First-principles data

Mg2P2Se6 (space group R-3) / DFT (r2SCAN) / volume per atom 25.1 Å^3/atom; vs experiment: volume 23.91 Å³/atom (diffraction)
TlGeCl3 (space group R3c) / r2SCAN+rVV10 / volume per atom 28.3 Å^3/atom
strontium mercury chloride (SrHgCl4) (space group I-42m) / r2SCAN+rVV10 / volume per atom 27.8 Å^3/atom
CsSnI3 (space group Cmmm) / DFT (r2SCAN) / volume per atom 48.0 Å^3/atom; vs experiment: CsSnI3 (Pnma): volume 43.59 Å³/atom (300 K, diffraction)
Ti3SnC (space group Pm-3m) / DFT-PBEsol / volume per atom 14.8 Å^3/atom
yttrium iridium telluride (Y5IrTe4) (space group R-3m) / r2SCAN+rVV10 / volume per atom 28.1 Å^3/atom
B2 AgZn / DFT (r2SCAN) / volume per atom 15.5 Å^3/atom; vs experiment: volume 15.72 Å³/atom (diffraction)
sodium indium bromide (Na4InBr5) (space group I4/mmm) / r2SCAN+rVV10 / volume per atom 28.2 Å^3/atom
K2VO2(BO3) (space group Pm) / DFT (r2SCAN) / volume per atom 13.4 Å^3/atom
Li3BiBr6 (space group P31m) / DFT (r2SCAN) / volume per atom 30.1 Å^3/atom
InC2N3 (space group P-1) / optB86b-vdW / volume per atom 15.8 Å^3/atom
BaZnSi2O6 (space group Pmmm) / DFT (r2SCAN) / volume per atom 9.8 Å^3/atom
dolomite-type SrSn(BO3)2 (space group R-3) / r2SCAN+rVV10 / volume per atom 11.8 Å^3/atom; vs experiment: volume 11.82 Å³/atom (diffraction)
sodium calcium titanium sulfide (Na2CaTiS4) (space group C2) / r2SCAN+rVV10 / volume per atom 20.3 Å^3/atom
barium gallium oxide (BaGa2O4) (space group I-4) / DFT-PBEsol / volume per atom 16.3 Å^3/atom
anti-Th3P4-type La4Sb3 / r2SCAN+rVV10 / volume per atom 32.4 Å^3/atom; vs experiment: volume 32.08 Å³/atom (diffraction)
V2SnC MAX phase / DFT (r2SCAN) / volume per atom 13.5 Å^3/atom
sodium strontium phosphide (NaSrP) (space group P4/nmm) / DFT (r2SCAN) / volume per atom 25.6 Å^3/atom
Sr2AlSbO6 (space group Fm-3m) / hybrid DFT (HSE06) / volume per atom 11.7 Å^3/atom
cobalt niobium oxide (CoNbO4) (space group I41md) / r2SCAN+U / volume per atom 10.3 Å^3/atom; vs experiment: CoNbO4 (C2/m): volume 11.76 Å³/atom (diffraction)
AgInSiTe4 (space group I-4) / r2SCAN+rVV10 / volume per atom 31.6 Å^3/atom
mercury zirconium telluride (HgZrTe) (space group P4/nmm) / r2SCAN+rVV10 / volume per atom 23.5 Å^3/atom
zinc tin nitride (ZnSnN2) (space group Pmc21) / r2SCAN+rVV10 / volume per atom 13.3 Å^3/atom
mercury indium selenide (Hg3In2Se6) (space group Cm) / optB86b-vdW / volume per atom 29.3 Å^3/atom